Task: estimate the PBEsol result for Ba2 Hf1 O12 Sc4 Zr1 (space group Pm).
Answer: lattice constant a 5.404 Å, lattice constant b 8.202 Å, lattice constant c 5.657 Å, density 6.068 g/cm³, mean distance to the nearest neighbour 2.127 Å and β of the conventional cell 90.09 °

Task: estimate the PBE result for Nb2 W1 (space group P-3m1) ((0001) plane strained biaxially by +0.5%).
Answer: lattice constant a 4.624 Å, lattice constant c 2.809 Å, density 11.80 g/cm³, mean distance to the nearest neighbour 2.809 Å, shortest distance from Nb to its first shell of neighbours 2.809 Å and longest distance from Nb to its first shell of neighbours 2.830 Å

Q: What does PBE give for high cristobalite (SiO2) (at 1.5 gigapascals)?
A: The lattice constant a is 7.436 Å, the density is 1.941 g/cm³ and the mean distance to the nearest neighbour is 1.610 Å.
When SiO2 (high-cristobalite, Fd-3m) at ambient pressure is measured, a = 7.14 Å (high-temperature cubic form). When SiO2 (β-cristobalite, Fd-3m) at ambient pressure is measured, the density is 2.2 g/cm³ (high-temperature form).

Task: estimate the PBE result for Lu2ZrN2S2 (space group P-6m2).
Answer: lattice constant a 3.564 Å, lattice constant c 11.57 Å, density 6.959 g/cm³ and mean distance to the nearest neighbour 2.427 Å

Q: What does PBE give for an ultrathin sheet of Bi1 S1 Sb1 Te2?
A: The lattice constant a is 4.226 Å, the lattice constant b is 7.338 Å, the mean distance to the nearest neighbour is 2.974 Å, the height between the outermost atoms is 7.026 Å, the shortest distance from Bi to its first shell of neighbours is 2.983 Å and the longest distance from Bi to its first shell of neighbours is 3.067 Å.

Task: estimate the r2SCAN result for Ge2 Si1 Sn1 (space group Cm).
Answer: lattice constant a 15.31 Å, lattice constant b 4.100 Å, lattice constant c 9.853 Å, density 4.893 g/cm³, mean distance to the nearest neighbour 2.464 Å and β of the conventional cell 105.9 °

Task: estimate the PBEsol result for Ba3 S6 Y2 (space group I4/mmm).
Answer: lattice constant a 5.116 Å, lattice constant c 24.80 Å, density 4.002 g/cm³ and mean distance to the nearest neighbour 2.708 Å

Q: What does PBE give for hexagonal Ni2In?
A: The lattice constant a is 4.314 Å, the lattice constant c is 5.254 Å, the density is 9.106 g/cm³ and the mean distance to the nearest neighbour is 2.536 Å.
Experiment gives it a = 4.179, c = 5.131 Å (ε, NiAs (B8) type, 33.3 at.% In).

Q: What does PBEsol give for Zn3WN4 (space group Pmn21) (-2.4% biaxial strain in the (100) plane)?
A: The lattice constant a is 6.651 Å, the lattice constant b is 5.485 Å, the lattice constant c is 5.179 Å, the density is 7.664 g/cm³, the mean distance to the nearest neighbour is 1.918 Å and the shortest distance from W to its first shell of neighbours is 1.858 Å.
Experiment gives Zn3WN4 (Pmn21) a = 6.56, b = 5.681, c = 5.324 Å (synchrotron powder XRD, on the paper's own axes).

Task: estimate the PBE result for Co3 Ga3 In1 V9 (space group Pm).
Answer: lattice constant a 4.772 Å, lattice constant b 4.689 Å, lattice constant c 9.589 Å and β of the conventional cell 90.10 °

Task: estimate the PBEsol result for Ag5 As1 (space group R32) ((0001) plane strained biaxially by +0.8%).
Answer: lattice constant a 5.073 Å, lattice constant c 13.80 Å, density 9.952 g/cm³, mean distance to the nearest neighbour 2.847 Å, shortest distance from As to its first shell of neighbours 2.854 Å and longest distance from As to its first shell of neighbours 2.929 Å

Task: estimate the r2SCAN result for Pd4SiGe3 (space group Pm) (at 20 GPa).
Answer: lattice constant a 5.596 Å, lattice constant b 3.334 Å, lattice constant c 6.096 Å, density 9.807 g/cm³, mean distance to the nearest neighbour 2.429 Å and shortest distance from Ge to its first shell of neighbours 2.441 Å

Task: estimate the PBE result for Ba2 O6 Ti1 Zr1 (space group P4/mmm) (at 10 gigapascals).
Answer: lattice constant a 4.074 Å, lattice constant c 8.081 Å, density 6.312 g/cm³, mean distance to the nearest neighbour 2.160 Å, shortest distance from Zr to its first shell of neighbours 2.037 Å and longest distance from Zr to its first shell of neighbours 2.111 Å

Task: estimate the r2SCAN result for Ge2 Nb1 Ti1 (space group Cmmm).
Answer: lattice constant a 3.648 Å, lattice constant b 4.744 Å, lattice constant c 7.583 Å, density 7.240 g/cm³, mean distance to the nearest neighbour 2.613 Å and shortest distance from Ti to its first shell of neighbours 2.594 Å

Q: What does r2SCAN give for cubic PbTiO3 (space group Pm-3m) (at 8 GPa)?
A: The lattice constant a is 3.890 Å, the density is 8.551 g/cm³, the mean distance to the nearest neighbour is 2.106 Å, the shortest distance from O to its first shell of neighbours is 1.945 Å, the longest distance from O to its first shell of neighbours is 1.945 Å and the change in volume is -3.756 %.
In the lab, PbTiO3 (cubic, Pm-3m) at ambient pressure shows a = 3.97 Å. In the lab, PbTiO3 (tetragonal, P4mm) at ambient pressure shows a density of 7.94 g/cm³ (calculated from crystal structure).

Task: estimate the PBEsol result for C2 Ge2 Hf1 Si3 (space group Amm2) (at 10 gigapascals).
Answer: lattice constant a 3.711 Å, lattice constant b 5.994 Å, lattice constant c 10.78 Å, density 5.984 g/cm³, mean distance to the nearest neighbour 2.003 Å and mean distance from the Hf site to its 2 nearest neighbours 2.077 Å